ZnAlGaSe3Te [P1]
functional: GGA-PBEsol
atomic volume: 25.2 A^3/atom

rhombohedral AlInO6SnSr [R3, no. 146]
functional: LDA
remark: doubtful: it includes the strain energy of another functional's geometry
SrIn2SnO6–SrAl2SnO6 mixing energy (R3 endmembers as reference): 0.437 meV per atom

IrSi2 [Pnnm]
functional: GGA-PBEsol
formation energy: -0.45 eV/atom

delafossite CuLaO2 [R-3m, no. 166]
functional: MACE-MPA-0 (machine-learned potential)
remark: without LO-TO splitting
ω_max(Γ): 618 cm⁻¹
lab value: highest zone-centre phonon = 652 cm⁻¹ (3-layer polytype, powder, Raman)

cubic O4SiTi [F-43m, no. 216], under biaxial strain of +3% in the (001) plane
functional: TASK
theoretical Eg: 4.81 eV

trigonal Al2Ga2LaY [P-3m1, no. 164]
functional: WC
density of states within about 0.2 eV of the Fermi energy: 0.666 states/eV per atom

monoclinic CsO2Sb [C2/c, no. 15]
functional: LDA
atomic volume: 21.9 A^3/atom

fergusonite LuO4Ta [C2/c, no. 15], under biaxial strain of -1.6% in the (001) plane
functional: r²SCAN
theoretical Eg: 4.51 eV

tetragonal Al4SiZn [I4_1/amd, no. 141]
functional: HSE
density of states within about 0.4 eV of the Fermi energy: 0.326 states/eV per atom

tetragonal CaSSeZn [P-4m2, no. 115]
functional: WC
remark: doubtful
hole conductivity effective mass (directional harmonic mean): 1.363 m₀

C54 Ge2Ti [Fddd, no. 70], under biaxial strain of +1% in the (001) plane
functional: MS-PBEl
atomic volume: 16.1 A^3/atom
lab value: unstrained Ge2Ti (Fddd): volume = 15.97 Å³/atom (diffraction)

orthorhombic CuTaTiV [Ama2, no. 40]
functional: SevenNet-0 (machine-learned potential)
bulk modulus B0: 164 GPa